SevenNet-0 (machine-learned potential) run on orthorhombic Li2SnSe3 (Imm2, No. 44) (remark: without LO-TO splitting) finished: top optical phonon = 295 cm⁻¹
SOGGA run on rhombohedral In4GaAs3Sb2 (R3m, No. 160), (11-20) in-plane biaxial strain of +0.5% (remark: without LO-TO splitting) finished: top optical phonon = 217 cm⁻¹
GGA-PBEsol run on monoclinic PbZn5S4Te2 (Cm, No. 8) (remark: doubtful) finished: hole mass (harmonic mean over directions) = 0.494 m_e
GGA-PBEsol run on tetragonal W2TaB2 (P4/mbm, No. 127) finished: elastic constant C33 = 554.2 GPa, elastic constant C44 = 212.1 GPa, Poisson's ratio (Hill average) = 0.254, longitudinal speed of sound in a polycrystal = 5.968 km/s, transverse speed of sound in a polycrystal = 3.425 km/s, elastic Debye temperature = 499.1 K
GGA-PBEsol run on TaNO (C2/m) finished: computed smallest direct gap = 2.406 eV [experiment: smallest direct gap = 2.59 eV (powder, optical)]
PET-OMAD-S (machine-learned potential) run on cubic HfOsIrAl (F-43m, No. 216) finished: bulk modulus = 228 GPa
HSE06 hybrid DFT run on wolframite-type GaTaO4, under biaxial strain of +2.4% in the (001) plane, other dimensions fixed finished: lowest optical phonon at the zone centre (negative if imaginary) = 106.4 cm⁻¹
SevenNet-l3i5 (machine-learned potential) run on monoclinic MgCdZnSe3 (Cm, No. 8) finished: volume = 27 Å³ per atom